WMoN2 (Pmm2), -0.5% biaxial strain in the (010) plane | DFT-LDA | longest N bond length in the first coordination shell 2.191 Å | strain along the (010) plane normal 0.361 %
SrLiSn (P63/mmc, #194) | GGA-PBEsol | D_calc 4.320 g cm⁻³ | nearest-neighbor distance averaged over all atoms 3.085 Å | lattice constant a 5.057 Å | unit cell dimension c 14.80 Å | average distance from the Li site to its 7 nearest neighbors 3.222 Å
iron (Fe) (I4/mmm, #139), +1% biaxial strain in the (001) plane | vdW-DF-C09 | density of states within about 0.4 eV of the Fermi energy 1.361 states/eV per atom | maximum spin magnetic moment on a single atom 1.438 μB; vs experimental value: unstrained Fe (γ, Fm-3m): ordered moment = 0.7 μB (for Fe, neutron diffraction)
CaMg2Bi2 (P-3m1), -1.5% uniaxial strain along [0001] | DFT-LDA | cell volume per atom 28.2 A^3/atom; vs experimental value: unstrained CaMg2Bi2 (P-3m1): volume = 29.57 Å³/atom (173 K, diffraction)
Ga3O4Cl (P4/mmm, #123) | GGA-PBE | cell volume per atom 13.3 A^3/atom
Y2PbTiO6 (R32, #155) | optB88-vdW | hole conductivity effective mass (directional harmonic mean) 4.029 m₀
TaAsO5 (Pnma, #62), +3.6% shear strain between [100] and [001] | GGA-PBE | nearest-neighbor distance averaged over all atoms 1.762 Å | shortest Ta–neighbor distance in the first coordination shell 1.911 Å | longest Ta bond length in the first coordination shell 2.059 Å
GeBiSbTe4, freestanding sheet | GGA-PBE (remark: doubtful: it includes the strain energy of another functional's geometry) | E_form -0.12 eV/atom
CaF2-type cobalt disilicide, -1.5% biaxial strain in the (111) plane | SevenNet-l3i5 (machine-learned potential) (remark: without LO-TO splitting) | top zone-centre optical mode 311 cm^-1
PbCdSSe (R3m, #160), +1.5% biaxial strain in the (0001) plane | vdW-DF-C09 | hole conductivity effective mass (directional harmonic mean) 0.524 m₀ | ΔE vs. the undeformed cell 3.501 meV per atom | average in-plane stress (tensile positive) 1.493 GPa
HfZrTi2O8 (Pm) | PET-OMat-S (machine-learned potential) | cell volume per atom 19.0 A^3/atom
silver fluoride (AgF) (Pm-3m, #221), +2% biaxial strain in the (001) plane | GGA-PBEsol | ΔE vs. the undeformed cell 3.131 meV per atom | average in-plane stress (tensile positive) 2.290 GPa | average band velocity magnitude at E_F 1.900 10⁵ m/s